First-principles data

Within r2SCAN+rVV10, Ba₃FeN₃ (No. 176) is found to have a V/N of 22.0 A^3/atom.

Within r2SCAN+U, NaAgCuFeO₄ (No. 156) is found to have a V/N of 11.2 A^3/atom.

Within DFT-r2SCAN, Lu₃IrAg₂Al₃ (No. 189) is found to have a V/N of 19.7 A^3/atom.

Within DFT-r2SCAN, CoPd₄Be₅ (No. 123) is found to have a V/N of 10.6 A^3/atom.

wurtzite-stannite Ag₂HgSnSe₄ was studied in r2SCAN+rVV10, where its V/N equals 27.6 A^3/atom. Experimentally, it has a volume of 27.13 Å³/atom (diffraction).

Within DFT-r2SCAN, Ir₄BiAs₃ (No. 44) is found to have a V/N of 17.4 A^3/atom.

Hf₂TaAs₂Te₂ (No. 166) was studied in r2SCAN+rVV10, where its V/N equals 23.8 A^3/atom.

Within r2SCAN+rVV10, CdI2-type VI₂ is found to have a V/N of 31.9 A^3/atom.